DFT results

Q: What does mBJ give for NiAs-type magnesium sulfide in P6$_{3}$/mmc, no. 194?
A: The calculated minimum direct band gap is 4.927 eV.

Q: What does HSE06 give for In2Sn in C2/m (remark: doubtful: it relaxed to a cell whose proportions differ from the given one's by over 8%)?
A: The calculated bandgap energy is 0.00 eV.

Q: What does PET-OMat-S (machine-learned potential) give for AlNbTa in I4mm, no. 107?
A: The ΔE$_{f}$ is -0.16 eV atom⁻¹.

Task: estimate the HISS+SOC result for ZnIn$_{2}$Ba$_{3}$ in P4/mmm, no. 123.
Answer: atomic volume 37.8 Å^3/atom

Task: estimate the BLYP result for ZnNi$_{2}$Sc$_{3}$ in P4/mmm, no. 123 (biaxial ε$_{∥}$ = +1.2%, (100) plane).
Answer: DOS within ~0.2 eV of E$_{F}$ 0.746 states/eV per atom, E$_{strained}$ − E$_{unstrained}$ 2.435 meV per atom and mean in-plane stress σ$_{∥}$ (positive = tensile) 1.788 GPa

Q: What does MACE-MPA-0 (machine-learned potential) give for Bi$_{2}$Ca$_{2}$SrBaO in I4mm, no. 107?
A: The elastic tensor component C$_{44}$ is 22.19 GPa, the ν$_{VRH}$ is 0.222, the polycrystalline longitudinal elastic wave velocity v$_{l}$ is 3.604 km s⁻¹, the polycrystalline shear wave velocity is 2.154 km s⁻¹ and the Debye temperature derived from elastic moduli is 226.8 K.

Q: What does PET-OMat-S (machine-learned potential) give for D019 Ir$_{3}$Mo (+1.5% (0001) biaxial strain, out-of-plane dimension fixed)?
A: The E$_{strained}$ − E$_{unstrained}$ is 12.83 meV per atom and the mean in-plane stress σ$_{∥}$ (positive = tensile) is 9.630 GPa.

Task: estimate the BEEF-vdW result for AgEuSeF in P4/nmm, no. 129.
Answer: atomic volume 20.9 Å^3/atom
In experiments on it, the volume is 19.89 Å³/atom (293 K, diffraction).

Task: estimate the r²SCAN result for K$_{2}$TeO$_{3}$ (potassium tellurite) in P321, no. 150.
Answer: harmonic mean of the directional hole effective masses 3.030 m_0

Q: What does PET-OMat-S (machine-learned potential) give for NaGeAs in R3m, no. 160?
A: The modulus of rigidity (Hill average) is 20.35 GPa, the polycrystalline Young's modulus (Hill) is 50.70 GPa, the elastic tensor component C$_{11}$ is 80.90 GPa, the elastic tensor component C$_{12}$ is 19.70 GPa, the elastic tensor component C$_{13}$ is 14.43 GPa and the elastic tensor component C$_{33}$ is 49.50 GPa.

Task: estimate the r²SCAN+D3(BJ) result for ilmenite-type magnesium metagermanate (remark: doubtful: it includes the strain energy of another functional's geometry).
Answer: ΔE$_{f}$ -2.40 eV atom⁻¹
As measured, MgGeO3 (phase not stated) has a formation enthalpy of -2.5046 eV/atom (298 K).

Task: estimate the rVV10 result for Hf$_{5}$S$_{3}$Se$_{5}$Te$_{2}$ in P3m1, no. 156.
Answer: DOS within ~0.4 eV of E$_{F}$ 0.232 states/eV per atom, modulus of rigidity (Hill average) 22.01 GPa, polycrystalline Young's modulus (Hill) 54.55 GPa, elastic tensor component C$_{11}$ 105.8 GPa, elastic tensor component C$_{12}$ 21.80 GPa and elastic tensor component C$_{13}$ 11.93 GPa

Task: estimate the HSE12s result for CuIr$_{2}$Zr in P4/mmm, no. 123.
Answer: elastic tensor component C$_{13}$ 189.8 GPa, elastic tensor component C$_{33}$ 340.3 GPa, elastic tensor component C$_{44}$ 123.0 GPa, ν$_{VRH}$ 0.302, polycrystalline longitudinal elastic wave velocity v$_{l}$ 5.005 km s⁻¹ and polycrystalline shear wave velocity 2.664 km s⁻¹

Q: What does GGA-PBEsol give for SrThRbCsS$_{4}$ in P2/m, no. 10?
A: The lowest ω$_{opt}$(Γ) (< 0 if imaginary) is 49.17 1/cm, the direction-averaged optical dielectric constant is 4.593 and the n$_{∞}$ (orientational average) is 2.143.

Task: estimate the LDA result for LiBO$_{2}$ (lithium metaborate) in Cc, no. 9 (remark: doubtful: it includes the strain energy of another functional's geometry).
Answer: ΔE$_{f}$ -2.62 eV atom⁻¹
Experimentally, LiBO2 (P21/c) has a formation enthalpy of -243.4 kcal/mol (298 K, solution calorimetry).

Q: What does GGA-PBEsol give for HgZnTe2 in R3m?
A: The lowest ω$_{opt}$(Γ) (< 0 if imaginary) is 27.41 1/cm, the lattice thermal conductivity (κ$_{xx}$ + κ$_{yy}$ + κ$_{zz}$)/3 at 300 K is 2.372 W m⁻¹ K⁻¹, the phonon thermal conductivity perpendicular to the c-axis at 300 K is 2.588 W m⁻¹ K⁻¹ and the isotropic average of the lattice thermal conductivity tensor at 300 K in the absence of isotopic disorder is 2.392 W m⁻¹ K⁻¹.